Computed values

crystal; space group; system; theory; remark; top optical phonon [cm-1]; experiment
orthorhombic tridymite (SiO₂); C222₁; under uniaxial strain of +1.6% in the [100] direction; GGA-PBE; without LO-TO splitting; 1216; unstrained SiO2 (rutile (stishovite), P42/mnm): highest zone-centre phonon = 967 cm⁻¹ (Raman scattering)
NiCdGe8; C222; -; PET-OMat-S (machine-learned potential); without LO-TO splitting; 208; -
Pb₂Si₃CGe₄; R3m; -; PET-MAD-S 1.6 (machine-learned potential); without LO-TO splitting; 748; -
SrZrO₃; R3m; -; PET-MAD-S 1.6+D3(BJ) (machine-learned potential); without LO-TO splitting; 574; -
ordered Ga₀.₇₅Al₀.₂₅N; Amm2; -; GGA-PBEsol; without LO-TO splitting; 696; -
TiNbC2; P4/mmm; at 4.5 GPa; MACE-MPA-0 (machine-learned potential); without LO-TO splitting; 584; -
Al₂NP; P3m1; -; PET-OMat-S (machine-learned potential); without LO-TO splitting; 626; -
ordered WGe₀.₅Si₁.₅; Cm; -; PET-MAD-S 1.6 (machine-learned potential); without LO-TO splitting; 423; -
rutile SnO2; P42/mnm; -1.5% biaxial strain in the (001) plane; RPBE; without LO-TO splitting; 725; unstrained SnO2 (P42/mnm): highest zone-centre phonon = 781 cm⁻¹ (Raman)
In2PAs; P-4m2; +0.8% biaxial strain in the (110) plane; GFN1-xTB (tight binding); without LO-TO splitting; 325; -
Mn₃Ni₃Sn₂; P4mm; -; PET-OMat-S (machine-learned potential); without LO-TO splitting; 262; -
cooperite (PtS); -; (100) plane strained biaxially by +1%; GFN1-xTB (tight binding); without LO-TO splitting; 367; -
CdBeZn₂Se₂Te₂; Cmm2; -; SevenNet-0+D3(BJ) (machine-learned potential); without LO-TO splitting; 459; -
TiWAl₂; Pmmm; -; EAM (force field); without LO-TO splitting; 280; -
cubic SrHfO₃; Pm-3m; -; GGA-PBEsol; without LO-TO splitting; 597; -
ZrSn₃S₈; R-3m; under uniaxial strain of +1.6% in the [0001] direction; r²SCAN+D3(BJ)-ATM; without LO-TO splitting; 333; -
MgCo₂O₃; Imm2; -; rigid-ion Morse (force field); "not the ground state; without LO-TO splitting"; 537; -
MoSSe; P-6m2; under uniaxial strain of -0.8% in the [1-100] direction; PBE+D3(BJ); without LO-TO splitting; 457; MoSSe (Janus 2H-type monolayer, P3m1): highest zone-centre phonon = 444 cm⁻¹ (monolayer, 10 K, Raman)
ordered Sn₀.₅Ge₀.₂₅Si₀.₂₅; P-4m2; at 3 gigapascals; GFN1-xTB (tight binding); without LO-TO splitting; 364; -
PbSi₂N₄; I-42d; -; PET-OMat-S (machine-learned potential); without LO-TO splitting; 888; -
Ca₂HfSnO₆; Pmm2; -; MACE-MPA-0 (machine-learned potential); without LO-TO splitting; 770; -
ordered InP₀.₅Sb₀.₅; P-4m2; -; PET-OMAD-S (machine-learned potential); without LO-TO splitting; 281; -
YAlO₃; R32; at 4 gigapascals; GGA-PBEsol; without LO-TO splitting; 715; -
ZrGeSiN₄; Cm; -; PET-OMat-S+D3(BJ) (machine-learned potential); without LO-TO splitting; 963; -
ordered In₀.₅Ga₀.₅Sb; P3m1; uniaxially strained by +3% along [1-100], zero transverse strain; PET-OMAD-S (machine-learned potential); without LO-TO splitting; 190; -
Hg₃SeTe₂; Imm2; -; PET-MAD-S 1.6 (machine-learned potential); without LO-TO splitting; 160; -
AlBNAs; P-6m2; -; PBE+D3(BJ); without LO-TO splitting; 961; -
Pb₃CdSeTe₃; Pmmm; -; GGA-PBEsol; without LO-TO splitting; 126; -
ordered Sn₀.₂₅Si₀.₇₅; P-4m2; -; GGA-PBEsol; without LO-TO splitting; 454; -
AlNbO4; Cmmm; +2% biaxial strain in the (001) plane; GGA-PBE; without LO-TO splitting; 757; -
wurtzite AlN; P63mc; +2.4% biaxial strain in the (0001) plane; GGA-PBEsol; without LO-TO splitting; 695; AlN (F-43m): highest zone-centre phonon = 646 cm⁻¹ (film, infrared spectroscopic ellipsometry)
Ba₂SnRuO₆; Fm-3m; -; SevenNet-l3i5 (machine-learned potential); without LO-TO splitting; 699; -